* Sr2GaN (space group Pnma): HSE06 volume 24 Å³/atom
* Ca4ZnO5 (calcium zinc oxide) (space group R-3m, no. 166): r²SCAN volume 13 Å³/atom
* Hf5Ag3N (hafnium silver nitride) (space group P63/mcm, no. 193), no spin: r²SCAN volume 18 Å³/atom
* lithium scandium oxide (LiScO2) (space group I41/amd, no. 141): r²SCAN volume 10 Å³/atom
* ZrRu3O8 (zirconium ruthenium oxide) (space group Immm, no. 71): r²SCAN volume 11 Å³/atom
* Al2Te5 (aluminum telluride) (space group C2/m, no. 12): optB86b-vdW volume 32 Å³/atom
* LaMnC (lanthanum manganese carbide) (space group P42/nnm, no. 134): r2SCAN+rVV10 volume 19 Å³/atom
* Li3RuO4 (lithium ruthenium oxide) (space group P2/c, no. 13): r²SCAN volume 9 Å³/atom; vs experiment: volume = 8.96 Å³/atom (293 K, diffraction)
* Ca32Ti7NbN32 (calcium titanium niobium nitride) (space group P1, no. 1): r2SCANh volume 16 Å³/atom
* niobium triselenide (NbSe3) (space group P21/m, no. 11): r2SCAN+rVV10 volume 22 Å³/atom; vs experiment: volume = 21.24 Å³/atom (diffraction)
* LaNi2P2 (space group I4/mmm): PBEsol volume 15 Å³/atom; vs experiment: volume = 15.47 Å³/atom (diffraction)
* Ba3Bi2RuO9 (barium bismuth ruthenium oxide) (space group P-1, no. 2): r²SCAN volume 16 Å³/atom
* Mg3Pt2In (space group Fd-3m): r²SCAN volume 19 Å³/atom
* Zr2Ti2Co2Al5 intermetallic (space group P2/m, no. 10): r²SCAN volume 17 Å³/atom
* ikunolite (Bi4S3) (space group R-3m): r²SCAN volume 30 Å³/atom; vs experiment: volume = 27.83 Å³/atom (diffraction)
* edgarbaileyite (Hg6Si2O7): r2SCAN+rVV10 volume 17 Å³/atom; vs experiment: volume = 16.74 Å³/atom (diffraction)
* GeAs2Te4 (space group R-3m): r²SCAN volume 29 Å³/atom
* ZrTi2O6 (space group P1): HSE06 volume 11 Å³/atom
* Ga8Al8As8P7N (space group P1, no. 1): HSEsol volume 20 Å³/atom
* Ga16Al15BAs32 (space group I-42m, no. 121): r2SCANh volume 22 Å³/atom
* Y8Sc24N32Br (space group P1, no. 1), no spin: r²SCAN volume 12 Å³/atom
* HgAs (mercury arsenide) (space group P-3m1, no. 164): r2SCAN+D4 volume 27 Å³/atom
* AgIn3As2Te2 (space group C2, no. 5): r2SCAN+rVV10 volume 31 Å³/atom
* Li2CuAs (lithium copper arsenide) (space group P63/mmc, no. 194): optB86b-vdW volume 15 Å³/atom